Simulation summary

## InNbCl<sub>6</sub> (#149)
r²SCAN+rVV10 results
theoretical band gap E<sub>g</sub>: 0.81 eV

## CsNiI3 (P63/mmc)
r²SCAN+rVV10 results
theoretical band gap E<sub>g</sub>: 1.50 eV
lab value: optical gap 1.47 eV (powder, diffuse reflectance)

## NaTiO(BO<sub>3</sub>) (#188)
HSE06 results
theoretical band gap E<sub>g</sub>: 4.59 eV

## SbSeI (Pnma)
GW (G0W0@r²SCAN) results
theoretical band gap E<sub>g</sub>: 2.17 eV
lab value: band gap 1.71 eV

## ThTiO<sub>4</sub> (#88)
HSE06 results
theoretical band gap E<sub>g</sub>: 5.44 eV

## Sb2Te2Se (Cm)
rev-vdW-DF2 results
theoretical band gap E<sub>g</sub>: 0.26 eV
lab value: Sb2Te2Se (R-3m): band gap 0.34 eV (296 K, optical transmission)

## YAuSiH (#164)
r2SCAN results
theoretical band gap E<sub>g</sub>: 0.00 eV

## TiNb<sub>2</sub>ON<sub>4</sub> (#36)
HSE06 results
theoretical band gap E<sub>g</sub>: 1.82 eV

## YSeI (#59)
HSE06+D3 results
theoretical band gap E<sub>g</sub>: 2.80 eV

## CsBaF<sub>3</sub> (#161)
HSE06 results
theoretical band gap E<sub>g</sub>: 7.64 eV

## BaCd<sub>2</sub>I<sub>2</sub>Br<sub>4</sub> (#139)
HSE06 results
theoretical band gap E<sub>g</sub>: 0.81 eV

## wurtzite zinc monoxide
HSE06 results
theoretical band gap E<sub>g</sub>: 2.51 eV
lab value: band gap 3.2 eV (wurtzite)

## Ca<sub>3</sub>Ga<sub>2</sub>N<sub>4</sub> (#15)
HSE06 results
theoretical band gap E<sub>g</sub>: 3.18 eV

## platinum cobalt oxide (#194)
r2SCAN results
theoretical band gap E<sub>g</sub>: 0.00 eV
lab value: CoPtO2 (delafossite 3R, R-3m): band gap 0 eV (metallic, no gap)

## CsGaSBr2 (Pca21)
HSE06 results
theoretical band gap E<sub>g</sub>: 4.37 eV

## Ba<sub>7</sub>Ho<sub>2</sub>Ti<sub>7</sub>O<sub>24</sub> (#146)
HSE06 results
remark: 4f levels left out
theoretical band gap E<sub>g</sub>: 4.18 eV

## Pb<sub>5</sub>Bi<sub>2</sub>O<sub>4</sub>F<sub>8</sub> (#44)
r²SCAN+rVV10 results
theoretical band gap E<sub>g</sub>: 1.65 eV

## BC<sub>2</sub>N (#38)
r²SCAN+rVV10 results
theoretical band gap E<sub>g</sub>: 1.16 eV
lab value: BC2N (phase not stated): band gap 2.0 eV

## Cd<sub>2</sub>PI (#122)
DD-RSH-CAM with spin-orbit coupling results
theoretical band gap E<sub>g</sub>: 2.30 eV

## rutile (titanium(IV) oxide)
HSE06 results
theoretical band gap E<sub>g</sub>: 3.44 eV
lab value: band gap 3.0 eV (rutile, direct)

## Ba<sub>2</sub>TaN<sub>3</sub> (#15)
r²SCAN+rVV10 results
theoretical band gap E<sub>g</sub>: 2.33 eV

## (H<sub>3</sub>O)<sub>2</sub>SnCl<sub>6</sub> (#150)
r²SCAN+rVV10 results
theoretical band gap E<sub>g</sub>: 2.94 eV

## Cs<sub>2</sub>NiH<sub>6</sub> (#164)
HSE06 results
theoretical band gap E<sub>g</sub>: 3.99 eV

## Tl<sub>4</sub>BSe<sub>3</sub>Cl (#160)
r2SCAN results
theoretical band gap E<sub>g</sub>: 1.41 eV

## TlSnF<sub>5</sub> (#83)
r²SCAN+rVV10 results
theoretical band gap E<sub>g</sub>: 4.13 eV

## Ga2GeTe (P-4m2)
r2SCAN results
theoretical band gap E<sub>g</sub>: 0.71 eV

## LiNO3·H2O (Imm2)
HSE06 results
theoretical band gap E<sub>g</sub>: 5.04 eV

## PbGeTe2 (R3m)
HSE06 results
theoretical band gap E<sub>g</sub>: 1.06 eV

## LiIn(CO<sub>3</sub>)<sub>2</sub> (#148)
HSE06 results
theoretical band gap E<sub>g</sub>: 5.41 eV

## TlLaSe<sub>2</sub> (#194)
HSE06 results
theoretical band gap E<sub>g</sub>: 2.13 eV

## Tl<sub>2</sub>SeCl<sub>6</sub> (#225)
G0W0 with spin-orbit coupling results
theoretical band gap E<sub>g</sub>: 3.79 eV

## Cd<sub>5</sub>S<sub>4</sub>Br<sub>2</sub> (#115)
HSE06+D3 results
theoretical band gap E<sub>g</sub>: 2.53 eV